At the r2SCAN+D3(BJ) level, vanadium incorporated on the silicon sublattice in SiS2 [P2_1/c] (1 out of 12) shows a M_tot per cell of 1 μB and a largest local magnetic moment (spin contribution) of 0.985 μB.
According to r2SCAN+SOC, Ta5Mo2 [R-3m] has a formation enthalpy of -0.1 eV/atom.
At the PBEsol+DMFT level, the neutral point defect Li_i in V2WMoS8 [P-6m2] (36-atom supercell) shows a max. long-lived d moment (PM state) of 0.477 μB and a largest unscreened (instantaneous) d-shell local moment of 1.825 μB.
According to r²SCAN, Ag3AsSe4 [Pmn2_1] (remark: doubtful) has a mh* (harmonic average over directions) of 1.583 m_0.
At the HSE level, the MgZn2Se2Te(100) surface [Imm2] (8.3 Å thick) shows a calculated Eg^dir of 3.070 eV.
At the r²SCAN level, Fe3Co2Ni7 [Amm2] shows a DOS within ~0.4 eV of EF of 0.564 states/eV per atom, a spin polarization around the Fermi energy of -48.98 % and a largest local magnetic moment (spin contribution) of 3.124 μB.
According to optB86b-vdW, the point defect W_V in VCr2AlB4 [Pmmm] (1 out of 4) (remark: doubtful: it includes the strain energy of another functional's geometry) has a substitution energy E_sub of 1.5 eV.
According to LDA, cubic Laves phase TiCr2 has a DOS within ~0.4 eV of EF of 0.706 states/eV per atom.
At the r²SCAN level, the Rh3Pt(100) surface [I4/mmm] (3.8 Å thick) shows a vacuum work function of 5.4 eV.
At the GGA-PBEsol level, Ni8Cu2Au [C2/m] shows a DOS within ~0.4 eV of EF of 1.396 states/eV per atom, a spin polarization around the Fermi energy of -51.82 %, a largest local magnetic moment (spin contribution) of 0.588 μB and a mixing energy relative to Ni8Cu3 and Ni8Au3 in the C2/m structure of -2.348 meV/atom.
At the PET-OMat-S (machine-learned potential) level, the La5Ir2Zn5(100) surface [C2/m] (17.2 Å thick) shows a surface formation energy of 0.8 J/m^2.
At the r²SCAN level, LaPd5Ag2 [I4/mmm] shows a DOS within ~0.2 eV of EF of 0.228 states/eV per atom.
At the MACE-MPA-0+D3(BJ) (machine-learned potential) level, the point defect Pb_Al in alpha-cristobalite AlPO4 (1 out of 4) shows a substitution energy E_sub of 6.2 eV.
At the HSE level, the point defect Sn_Al in HfPdAgAl [F-43m] (1 out of 8) shows a DOS within ~0.4 eV of EF of 0.280 states/eV per atom.
In experiments on KNb3O8 (Cmcm), the band gap is 3.7 eV (powder). At the r2SCAN+D3(BJ) level, KNb3O8 [P2_1/m] shows a calculated width of the largest electronic gap close to EF of 3.121 eV and a calculated occupied-unoccupied gap of 3.121 eV.
At the r2SCAN+SOC level, the point defect Li_Zn (next to 4 Ca and 4 La) in CaLa2Zn3 [P4/mmm] (1 out of 12) (remark: doubtful: it includes the strain energy of another functional's geometry) shows a substitution energy E_sub of 0.5 eV.
At the r²SCAN level, a neutral Zn vacancy (9-fold site) in MgScZn3 [P21/m] (40-atom cell, from the pure elements) shows a ΔEf of 1.1 eV.
At the HSE level, Ga5AlP4As2 [Pm] shows a calculated width of the largest electronic gap close to EF of 2.035 eV and a calculated occupied-unoccupied gap of 2.035 eV.
According to GGA-PBEsol, the (100) surface of Zr2Co2Sn [Cmmm] (3.9 Å film) has a calculated VBM–CBM gap of 0.0 eV.
According to mBEEF, the point defect In_Cd (next to 2 S, 1 Se and 1 Te) in Cd6S4SeTe [P1] (1 out of 12) (remark: doubtful: it includes the strain energy of another functional's geometry) has a substitution energy E_sub of 1.0 eV.
According to HSE06+D3(BJ), the point defect In_Ta in TaS2 [R-3m] (14.3% In-doped) (remark: doubtful: the cells may differ in a second way, such as a distortion that only some of them made, so their differences needn't come from the stated change) has a DOS within ~0.4 eV of EF of 0.239 states/eV per atom.
According to r2SCAN+D3(BJ)-ATM, the HfZr2Ag(110) surface [P4/mmm] (8.9 Å thick) has a surface formation energy of 1.9 J/m^2.
At the HSE level, the point defect Cr_Sn in L12 Pd3Sn (1 out of 8) (remark: doubtful: the moment doesn't fit the electron count, so bands are partly filled on this k-mesh) shows a calculated occupied-unoccupied gap of 0.000 eV, a M_tot per cell of 3.753 μB and a largest local magnetic moment (spin contribution) of 3.700 μB.
According to HSE, MgCd3Se4 [P-43m] has a calculated VBM–CBM gap of 2.0 eV.
At the LDA level, PbAt2 [P6_3mc] shows a mh* (harmonic average over directions) of 0.535 m_0.
According to vdW-DF2, the neutral point defect N_i in Ga2Al4N5P [P3m1] (36-atom supercell) has a DOS within ~0.4 eV of EF of 0.084 states/eV per atom.
At the vdW-DF2 level, the neutral point defect Cu_Al (5-fold site) in La2CuZn4Al3 [P-4m2] (30-atom supercell) shows a DOS within ~0.4 eV of EF of 0.545 states/eV per atom.
According to HSE, Pb substituting for Ag in AgIn [P6/mmm] (1 in 18) has a DOS within ~0.4 eV of EF of 0.293 states/eV per atom.
At the r²SCAN level, the point defect Ag_Pd in Co3PdNi3 [R3] (1 out of 4) shows a DOS within ~0.4 eV of EF of 0.968 states/eV per atom, a spin polarization around the Fermi energy of -73.14 %, a M_tot per cell of 31.8 μB and a largest local magnetic moment (spin contribution) of 2.016 μB.
According to Stillinger-Weber (force field), CdHg3Se3Te [R3m] has an elastic stiffness constant C44 of 17.77 GPa, a Hill-averaged Poisson ratio of 0.324, a vL (polycrystal) of 3.152 km/s, a polycrystalline shear wave velocity of 1.609 km/s and a Debye characteristic temperature from elastic data of 173.8 K.
At the GGA-PBEsol level, KIrS2 [R-3m] shows a lowest optical phonon frequency at Γ (imaginary shown as negative) of 109.1 cm⁻¹.
According to GGA-PBEsol, the neutral point defect In_La in LaYInGa [P4mm] (32-atom supercell, elemental reference states) has a ΔEf of 0.6 eV.